DFT results

formula	symmetry	system	functional	remark	result	experiment
Li2GeF6	P-31m	-	r2SCAN+rVV10	-	net magnetization 0.00 μB/atom	-
YTe5	Fmm2	no spin	r2SCAN+rVV10	-	volume 36.6 Å³/atom	-
Sn2Np	Cmmm	-	r²SCAN	-	site magnetic moment (max.) 3.76 μ_B; saturation magnetic polarisation J_s 0.00 T; absolute spin polarisation at the Fermi level 0.0 %; ferromagnetic stabilization energy relative to the lowest competing magnetic order -42 meV per magnetic atom	-
HgPb2O2Cl2	C2/m	-	r2SCAN+rVV10	-	crystallographic density D_x 7.92 g/cm^3; energy above the lowest-energy combination of other phases -50 meV atom⁻¹; atomization energy per atom 3.39 eV/atom	-
InLu3Se6	C2/m	-	r2SCAN+rVV10	-	theoretical bandgap energy 1.03 eV	-
SrBr2	Pnma	-	r2SCAN+rVV10	-	formation energy per atom -2.41 eV/atom	SrBr2 (P4/n): formation enthalpy = -716 kJ/mol (298 K)
SnLi2TeO6	Pnn2	-	r2SCAN+rVV10	-	theoretical bandgap energy 3.12 eV	band gap = 4.0 eV
SnCaS3	R-3	ion: Ca, by: vacancy	the learned potential PET-MAD (on structures that it relaxed and DFT didn't)	-	MLIP energy barrier for calcium migration via the vacancy mechanism 1.61 eV; E_m(V_Ca) for 3D percolation (MLIP) 1.61 eV	-
half-Heusler RuZrSb	-	-	r²SCAN	-	formation energy per atom -0.66 eV/atom	-
Al2O3: the α-Al2O3(0001) surface with 2 Cl and 2 H added, structure 0ad92d	-	-	our DFT code (PBEsol)	-	energy relative to the starting structure -1.59 eV	-
Os2AlB2	I4/mmm	-	PBE	-	crystallographic density D_x 12.87 g/cm^3; atomization energy per atom 6.84 eV/atom; density of states at the Fermi level 0.26 per eV per atom	-
GaN with 32% AlN, doped with 10^16.35 cm⁻³ Zn, grown at 800 °C with anion share 0.9 and 10^−6 bar of hydrogen	-	-	HSE (33% exact exchange)	hydrogen from H2 or its compound with the anion, whichever gives it the lower chemical potential	thermal ionisation energy of the acceptor 0.821 eV	-
Zr3Ni2	Cmmm	-	r²SCAN	-	formation energy per atom -0.28 eV/atom	-
WSe2 with 10^20.54 tantalum dopant atoms per cubic centimetre, synthesized at 1100 °C with the anion share set to 0.6	-	-	VASP (PBEsol with hybrid band edges)	-	log10 of the free hole concentration p in cm⁻³ 20.54; thermal ionisation energy of the acceptor 0.158 eV; log10 of the solubility limit in cm⁻³ 20.84; supersaturation of the dopant -0.193 eV	-
CuBaN	Cmcm	-	r2SCAN+rVV10	-	theoretical bandgap energy 0.00 eV	-
delafossite CuAlO2	R-3m	gap: HSE06, wavelength: 589, thickness: 500	r²SCAN	-	theoretical Kane parameter E_p for the transition across the lowest direct bandgap 3.05 eV	-